HSE06@PBE gives Li2TaSbO6 [P4/m] a theoretical band gap of 3.38 eV.

WC predicts that Pb4C3Ge [R3m] has a theoretical band gap of 0.00 eV.

r2SCAN+D3(BJ)-ATM predicts that Si4C3Ge [Pm, monoclinic] (+2% biaxial strain parallel to (001)) has a theoretical band gap of 0.00 eV.

GGA-PBE predicts that VO2Br [P4/mmm, tetragonal] (in the TaO2Br lattice) has a theoretical band gap of 0.00 eV.

HSE gives a sheet of CrMoO6 (-1% biaxial strain in its plane) a theoretical band gap of 2.45 eV.

GGA-PBE gives antiperovskite Mn3GaC [Pm-3m] (no spin) a theoretical band gap of 0.00 eV.

r²SCAN predicts that TaVS5 [I4mm, tetragonal] has a theoretical band gap of 0.00 eV.

MS2 predicts that SnSi4CGe4 [R3m, rhombohedral] has a theoretical band gap of 0.00 eV.

PBE0@PBE predicts that ordered SnS0.5Se0.5 [Amm2, orthorhombic] (-1% biaxial strain parallel to (001)) (remark: doubtful) has a theoretical band gap of 0.99 eV.

GGA-PBEsol gives ordered Sc0.5Al0.5N [P4/mmm, tetragonal] (+2.4% biaxial strain parallel to (100), zero out-of-plane strain) a theoretical band gap of 0.57 eV.

optB88-vdW predicts that KNbO3 [P4mm, tetragonal] has a theoretical band gap of 1.43 eV.

r2SCAN+D3(BJ) predicts that ordered GaSe0.25S0.75 [P3m1, trigonal] (+1.5% biaxial strain parallel to (0001)) has a theoretical band gap of 1.59 eV.

PBE+D3(BJ) gives TiSn2S6 [P-3m1, trigonal] (-1.6% biaxial strain parallel to (0001)) a theoretical band gap of 0.38 eV.

RPBE predicts that ordered PtNi3Ge0.5Si3.5 [Pm, monoclinic] (under 15 GPa pressure) has a theoretical band gap of 0.00 eV.

GGA-PBE predicts that TiTaW2Co12 [Amm2, orthorhombic] has a theoretical band gap of 0.00 eV.

As measured, Te (P3221) has a band gap of 0.33 eV. r2SCAN+D3(BJ) predicts that t-Te has a theoretical band gap of 0.31 eV.

optB86b-vdW gives GeCTe4 [Cc, monoclinic] a theoretical band gap of 0.32 eV.

r²SCAN predicts that Bi2O2Te [I4/mmm, tetragonal] (in the Bi2O2Se lattice) has a theoretical band gap of 0.38 eV.

PBE+D3(BJ) predicts that ordered In0.75Ga0.25Se [Pm, monoclinic] ([100] axis strained uniaxially by -1.2%) has a theoretical band gap of 0.40 eV.

GGA-PBEsol gives LiBe2CdGe [P4/nmm, tetragonal] a theoretical band gap of 0.00 eV.

Experiment gives CdP4 (P21/c) a band gap of 0.91 eV. GGA-PBEsol predicts that CdP4 [P21/c, monoclinic] (remark: doubtful: the gap is so narrow that the bands may be crossed or inverted) has a theoretical band gap of 0.13 eV.

HSE06@PBE predicts that a 2D form of ordered W0.5Mo0.5O3 (both in-plane lattice constants changed by +2.4%) has a theoretical band gap of 3.45 eV.

PW91 gives a sheet of WMoTe4 (+6% uniaxial strain along a shortest lattice vector, other dimensions held) a theoretical band gap of 0.81 eV.

PBE+D3(BJ) gives Rb3Cl2Br [P-6m2, hexagonal] a theoretical band gap of 4.23 eV.

HSE03 gives Sc2YInO6 [R3, rhombohedral] a theoretical band gap of 5.04 eV.

GGA-PBEsol gives YInAl2N4 [Pmmm, orthorhombic] (under 5 GPa pressure) a theoretical band gap of 1.03 eV.

GW (G0W0@PBE) predicts that TiSiO4 [Cmmm, orthorhombic] has a theoretical band gap of 2.71 eV.

PBEsol+D3(BJ)-ATM predicts that In3P2As [P3m1, trigonal] has a theoretical band gap of 0.28 eV.

GGA-PBEsol gives ZrGeO4 [P-4m2, tetragonal] (under 6 GPa pressure) a theoretical band gap of 1.17 eV.

HSE06+D3(BJ)-ATM predicts that LaYAl2O6 [I-42m, tetragonal] (under 1.5 GPa pressure) has a theoretical band gap of 5.16 eV.

HSE06@PBE predicts that Na2Mg2CS [P4mm, tetragonal] (+1.5% biaxial strain parallel to (001), zero out-of-plane strain) has a theoretical band gap of 1.20 eV.

r²SCAN predicts that Mg2CdIn2SiO8 [Cm] (+1.6% biaxial strain in the (001) plane) has a theoretical band gap of 1.93 eV.